Calculated properties

PBEsol predicts that Ca4P2O in I4/mmm has a computed band gap of 1.14 eV.

PBEsol+D3(BJ) predicts that SiGe₃O₈ in P2 has a computed band gap of 2.70 eV.

rVV10 gives a sheet of 2H-WTe₂ in P6₃/mmc (thickness 1 layer) a computed band gap of 1.01 eV. Measurements on WTe2 (1T' monolayer, Pmn21) find a band gap of 0.06 eV (monolayer, film, doped, ARPES).

PBEsol predicts that VNbTaHfC₄ in R3m has a computed band gap of 0.00 eV.

PBE gives the (100) surface of ScTaRu2Si2 in Pmn21 (6.0 Å film) a computed band gap of 0.00 eV.

PBEsol gives the HgS(101̄0) surface in P6₃mc (7.2 Å thick layer) a computed band gap of 0.35 eV. As measured, bulk HgS (phase not stated) has a band gap of 2.0 eV (pigment vermilion).

PBE predicts that a sheet of ScGe₂SbSe₅ in P3m1 (2-layer stack) has a computed band gap of 0.00 eV.

PBE gives the ferroelectric orthorhombic ZrO₂(100) surface (10.6 Å thick layer) a computed band gap of 3.75 eV. Measurements on ZrO2 (phase not stated) find a band gap of 5.8 eV (gate oxide).

rev-vdW-DF2 predicts that Mo4S3Te5 in Pm has a computed band gap of 0.52 eV.

vdW-DF-C09 predicts that YSc3InN5 in Cm has a computed band gap of 0.66 eV.

vdW-DF-cx gives the Co₄Fe(001) surface in Immm (12.6 Å thick layer) a computed band gap of 0.00 eV.

PBEsol gives AlY₂Si₂ in Immm a computed band gap of 0.00 eV.

r2SCAN gives the Al₃PAs₂(100) surface in I4̄m2 (3.9 Å thick layer) a computed band gap of 2.30 eV.

PBEsol predicts that the zinc-blende BiGa(110) surface (9.0 Å thick layer) (remark: doubtful: the gap is so narrow that the bands may be crossed or inverted) has a computed band gap of 0.10 eV.

PBE gives the MoWNb(010) surface in Fmm2 (4.6 Å thick layer) a computed band gap of 0.00 eV.

HSE06 predicts that γ-Mg₂SiO₄ has a computed band gap of 6.81 eV. In experiments on Mg2SiO4 (forsterite, Pnma), the band gap is 8.8 eV.

r2SCAN predicts that Al₄CoRu in I4/mmm has a computed band gap of 0.00 eV.

r2SCAN+SOC predicts that WTi₃CN in Imm2 has a computed band gap of 0.00 eV.

HSE06@PBE predicts that the wurtzite CdTe(101̄0) surface (4.0 Å thick layer) has a computed band gap of 2.37 eV. Measurements on CdTe (P63mc) find a band gap of 1.47 eV (film, UV-Vis absorption).

PBE predicts that a (001) film of SrTe (ca. 13 Å thick, outermost strontium exchanged for tin) has a computed band gap of 0.79 eV.

HSE06 gives LuLa₃O₆ in Cm a computed band gap of 5.41 eV.

PBEsol predicts that In3Al2P5 in R3m has a computed band gap of 1.14 eV. Experiment gives In3Al2P5 (alloy, P63mc) a band gap of 2.23 eV (nanostructure, 300 K, photoluminescence).

LDA predicts that a (0001) film of Co (about 12 Å thick, with Rh for the outermost Co) has a computed band gap of 0.00 eV.

PBE+D3(BJ) predicts that Zr₃SSe₅ in Cm (remark: doubtful: the gap is so narrow that the bands may be crossed or inverted) has a computed band gap of 0.14 eV.